orthorhombic magnesium germanium nitride (#33), (001) biaxial strain, ε = -1%; r²SCAN+rVV10; mean electron mass: 0.27 m_e
CdGeO2 (#99), under 1 GPa; HSE06@PBE; calculated smallest direct gap: 1.765 eV
GaAlSb2 (#115), uniaxial [110] strain of +1%; PBE; calculated band gap: 0.31 eV
GeSi3 (#25), under 4 GPa; PBE; hole mass (harmonic mean over directions): 0.197 m_e
rutile magnesium fluoride, +1.6% [110] uniaxial strain, lateral dimensions fixed; PBE; mean electron mass: 0.53 m_e
AgCu2Sn (F-43m), on the lattice of AgCu2Ga; optB88-vdW; calculated band gap: 0.00 eV
AuSbMo2O8 (P2); PBEsol; mean electron mass: 1.43 m_e
Cd5SeTe4 (#82); HSE06@PBE; calculated smallest direct gap: 1.380 eV; vs lab value: Cd5SeTe4 (alloy, F-43m): band gap 1.43 eV (photoluminescence)
cubic titanium carbide; GFN1-xTB (tight binding); longitudinal speed of sound in a polycrystal: 9.527 km/s; transverse speed of sound in a polycrystal: 5.266 km/s; elastic Debye temperature: 816.4 K; vs lab value: longitudinal speed of sound 10.09 km/s (ceramic, 96% dense, pulse-echo ultrasonic), transverse speed of sound 6.1 km/s (ceramic, 96% dense, pulse-echo ultrasonic), Debye temperature 860 K (calorimetric)
NaSb (P21/c), +3% uniaxial strain along [100], other dimensions held; PBE; mean distance to the nearest neighbour: 3.091 Å; shortest distance from Sb to its first shell of neighbours: 2.900 Å; longest distance from Sb to its first shell of neighbours: 3.479 Å
γ-MoC (P-6m2), +0.75% shear strain between [1-100] and [11-20]; LDA; density of states within about 0.2 eV of the Fermi level: 0.214 states/eV per atom; mean Fermi velocity: 5.602 10⁵ m/s
Mg3Se2S (#44); PET-OMAD-S (machine-learned potential); volume: 24.9 Å³/atom